Simulation summary

Task: estimate the r2SCAN+rVV10, from the optical spectrum result for ThTe [Fm-3m, cubic].
Answer: intraband plasma frequency 5.30 eV

Q: What does HSE06 hybrid DFT give for π-SnSe [P213, cubic]?
A: The calculated lowest direct bandgap is 1.68 eV and the calculated band gap including spin-orbit coupling is 1.61 eV.
Experiment gives SnSe (Pnma) a smallest direct gap of 1.3 eV. Experiment gives SnSe (cubic pi-SnS type, 64 atoms per cell, P213) a band gap of 1.28 eV (nanostructure, UV-vis-NIR absorption).

Task: estimate the Boltzmann equation in r2SCAN result for ZnAlSiN3 [P21, monoclinic] (temperature: 300).
Answer: isotropic average of the lattice thermal conductivity at 300 K at the r2SCAN level 53.3 W m⁻¹ K⁻¹, average relative linewidth ⟨Γ/ω⟩ at 300 K from the r2SCAN phonon Boltzmann equation 0.53 % and wave-like tunneling fraction of the lattice thermal conductivity at 300 K from the Boltzmann transport equation with r2SCAN 0.53 %

Task: estimate the HSE06 hybrid DFT result for Li3Sr3La5O12 [Pm, monoclinic].
Answer: atomic volume 14.2 Å^3/atom